| formula | symmetry | method | result | expt. |
|---|---|---|---|---|
| BaNbN2 | P4/nmm, tetragonal | r2SCAN+rVV10 | total solar absorptance of a smooth, flat surface 59 %; quasi-static Q_LSPR (−ε_1/ε_2) at 633 nm 0.32; 633 nm reflectivity 45 %; visible light transmission (VLT) at 10 nm film thickness 77 % | - |
| ordered CaSn0.5Ge0.5Te2 | Cm, monoclinic | HSE06 hybrid DFT | calculated smallest direct band-gap energy E_g,dir 1.08 eV | - |
| RaBe2Cl6 | P1 | DFT-LDA | attenuation length at a wavelength of 30.4 nm from time-dependent DFT 187.8 nm; attenuation length at a wavelength of 58.4 nm from time-dependent DFT 8.8 nm; 30.4 nm reflectivity calculated with time-dependent DFT 0.40 %; 58.4 nm reflectivity calculated with time-dependent DFT 14.6 %; attenuation length at λ = 30.4 nm normalized to its value at λ = 58.4 nm 21.3 | - |
| Cu2IrO3 | C2/m, monoclinic | r2SCAN meta-GGA | total solar absorptance of a smooth, flat surface 74 %; quasi-static Q_LSPR (−ε_1/ε_2) at 633 nm 0.00; 633 nm reflectivity 24 %; visible light transmission (VLT) at 10 nm film thickness 68 %; polarised reflectance contrast ΔR at 633 nm 5 points; E_p,mid/E_p,max of the three principal plasma energies 0.98 | - |
| Na3Be4As4 | P-6m2 | DFT (PBE) | magnetic moment per atom 0.00 Bohr magnetons per atom | - |
| TaOI2 | C2/m, monoclinic | r2SCAN meta-GGA | calculated Kane energy E_P of the lowest direct interband transition 0.00 eV | - |
| AgBr4 | R-3m, rhombohedral | r2SCAN, for the best-conducting or the mean polarisation | lowest plasmon energy for the most conductive or the average polarisation 1.08 eV | - |
| indium monoxide | I4/mmm, tetragonal | HSE06 hybrid DFT | average volume per atom 18.2 Å^3/atom | - |
| La4BiO4(SO4)(OH)S2 | Cc, monoclinic | r2SCAN meta-GGA | magnetic moment per atom 0.00 Bohr magnetons per atom | - |
| rock-salt LaAs | Fm-3m | r2SCAN meta-GGA | average volume per atom 29.9 Å^3/atom | volume = 29.09 Å³/atom (diffraction) |
| Tl4BS3Br | R3m, rhombohedral | r2SCAN meta-GGA | formation energy from the elements -0.57 eV per atom | - |
| Tl3SI | R3c, rhombohedral | r2SCAN+rVV10 | ρ 7.03 g/cm^3; cohesion energy 2.69 eV per atom | - |